Simulation summary

## As1 I1 O2 Pb1 [#9]
HSE06+D3 results
volume: 21 A^3/atom

## F2 S1 Zn1 [#146]
r2SCAN results
volume: 21 A^3/atom

## Cu1 Ta1 Te4 Tl2 [#15]
r²SCAN+rVV10 results
volume: 32 A^3/atom

## BaHfTi7O3N7 [I4/mmm]
r2SCAN results
volume: 11 A^3/atom

## Li1 Mg1 O4 Sb1 [#91]
r2SCAN results
volume: 11 A^3/atom

## Fe2O3 (ferric oxide) [#12]
r²SCAN+U+rVV10 results
volume: 11 A^3/atom
measured: Fe2O3 (R-3c): volume = 10.06 Å³/atom (diffraction)

## Ir3 La3 O11 [#201]
r2SCAN results
volume: 13 A^3/atom
measured: volume = 12.60 Å³/atom (diffraction)

## Ni10Ir5OsTe32 [C2/m]
r2SCAN results
volume: 24 A^3/atom

## Cl1 Hg1 S1 [#164]
r²SCAN+rVV10 results
volume: 29 A^3/atom

## rock-salt barium telluride
r²SCAN+rVV10 results
volume: 43 A^3/atom
measured: volume = 42.62 Å³/atom (diffraction)

## HfTi2Al [I4/mmm]
r2SCAN results
volume: 18 A^3/atom

## Cu5 Pt2 [#12]
r2SCAN results
volume: 13 A^3/atom

## Au2 Ga1 Sc1 [#123]
r2SCAN results
volume: 18 A^3/atom

## Ag2 Au1 [#63]
r²SCAN+D4 results
volume: 17 A^3/atom

## Ba31 Br1 Na1 O31 [#107]
PBE0 results
volume: 21 A^3/atom

## Cu1 Mg2 Rh1 Sb2 [#115]
r²SCAN+rVV10 results
volume: 20 A^3/atom

## Cd1 In1 P2 [#115]
r²SCAN+rVV10 results
volume: 25 A^3/atom

## Cr2 Hg1 O7 [#4]
r²SCAN+U results
volume: 17 A^3/atom

## Fe4 Mn1 Si3 [#63]
r2SCAN results
volume: 12 A^3/atom

## Ba3 O9 Ru1 Sn2 [#123]
r2SCAN results
volume: 14 A^3/atom

## Al1 Ge1 N2 Ti6 [#155], non-spin-polarized
r2SCAN results
volume: 14 A^3/atom

## chalcopyrite cadmium germanium arsenide [#122]
r2SCAN results
volume: 25 A^3/atom

## K1 Rh1 Sb1 [#129]
r2SCAN results
volume: 32 A^3/atom

## Ag2 F1 Pt1 [#160]
r2SCAN results
volume: 15 A^3/atom